NbSnS2Se2 [P-3m1] (+1.2% biaxial strain in the (0001) plane) was studied in rVV10, where its electronic density of states near the Fermi level (within about 0.2 eV) equals 0.431 states/eV per atom, its strain-induced change in total energy equals 2.838 meV per atom and its average in-plane normal stress (+ tensile, − compressive) equals 1.601 GPa. Within GGA-PBEsol, ordered ZrSi0.75Ge1.25 [Cm] is found to have a speed of sound (longitudinal, polycrystalline) of 6.104 km/s, a transverse wave speed cT in a polycrystalline solid of 3.681 km/s and a ΘD (elastic) of 469.5 K. Within rev-vdW-DF2, Pb4GeCSn2 [R3m] is found to have a transverse wave speed cT in a polycrystalline solid of 1.151 km/s and a ΘD (elastic) of 119.5 K. Within DFT-LDA, La2AsTe [P4/mmm] (on the lattice of La2AsSe) is found to have an electronic density of states near the Fermi level (within about 0.2 eV) of 0.361 states/eV per atom and an average Fermi velocity of 7.203 10⁵ m/s. Within r²SCAN, CdAgCuGeTe4 [I-4] is found to have a maximum zone-centre vibrational frequency of the computational cell of 218.4 cm-1 and a mixing energy relative to Cu2CdGeTe4 and Ag2CdGeTe4 in the I-42m structure of -0.504 meV per atom. Within DFT-LDA, GaInY2Se [Cm] (remark: doubtful: it includes the strain energy of another functional's geometry) is found to have a mixing energy relative to Y2Ga2Se and Y2In2Se in the R-3m structure of 14.67 meV per atom. AgLi3Br4 [I-42m] was studied in GGA-PBEsol, where its volume equals 25 Å3/atom. Ga5InAs6 [R3] was studied in r²SCAN, where its hole effective mass mh* harmonically averaged over directions equals 0.120 m₀. Ca3Al2O6 [I4/mmm] (at 6 GPa) was studied in vdW-DF3-opt2, where its theoretical band gap equals 2.8 eV. LaO [Fm-3m] was studied in PET-OMAD-S (machine-learned potential), where its G_VRH equals 78.20 GPa, its VRH Young's modulus equals 196.5 GPa, its c11 equals 256.7 GPa, its c12 equals 73.51 GPa, its c44 equals 70.37 GPa and its maximum zone-centre vibrational frequency of the computational cell equals 271.2 cm-1. SnAg3KSe4 [P-43m] was studied in GGA-PBEsol (remark: doubtful), where its static dielectric constant ε0 equals 11. Ba2N2H [C2/c] was studied in r²SCAN+SOC, where its electronic density of states near the Fermi level (within about 0.2 eV) equals 0.390 states/eV per atom. Within HSE06+D3, C2H6Zn [P2_1/c] (at 1.5 GPa) is found to have a softest optical mode frequency at q = 0 (negative if unstable) of 63.06 cm-1. PtBa4 [P2/m] was studied in r²SCAN, where its ΘD (elastic) equals 89.58 K. Within PET-MAD-S 1.6 (machine-learned potential), ordered In0.2Ga0.6Al0.2As0.4Sb0.6 [Cm] is found to have a softest optical mode frequency at q = 0 (negative if unstable) of 43.72 cm-1. Within GGA-PBEsol, CaInAlSe4 [I-4] is found to have a bulk modulus of 22 GPa. ordered HgS0.5Te0.5 [I-42d] (on the lattice of Cd2STe) was studied in r²SCAN, where its softest optical mode frequency at q = 0 (negative if unstable) equals 14.10 cm-1. Within DFT-LDA, GaV3O8 [Cm] (-2.4% uniaxial strain along [010]) is found to have a theoretical band gap of 0.0 eV. BiHfAl [P4/nmm] (on the lattice of MgHfBi) was studied in PET-OMat-S (machine-learned potential), where its softest optical mode frequency at q = 0 (negative if unstable) equals 54.37 cm-1. Mo2PbSrO8 [I-4] was studied in r²SCAN, where its volume equals 15 Å3/atom. ordered In0.5Ga0.25Al0.25Se [C2] was studied in GW (G0W0@HSE06), where its theoretical lowest direct bandgap equals 2.630 eV. Al5N2SbP2 [Cm] was studied in MACE-MPA-0 (machine-learned potential), where its ΔEf equals -0.6 eV per atom. Ta2Mo5 [I4/mmm] was studied in HSE (remark: without LO-TO splitting), where its highest-frequency Γ mode without LO–TO splitting equals 284 cm-1. hexagonal delafossite CuScO2 (+1% uniaxial strain along [0001]) was studied in PET-OMat-S+D3(BJ) (machine-learned potential), where its volume equals 13 Å3/atom. Experiment gives unstrained CuScO2 (P63/mmc) a volume of 12.74 Å³/atom (290 K, diffraction).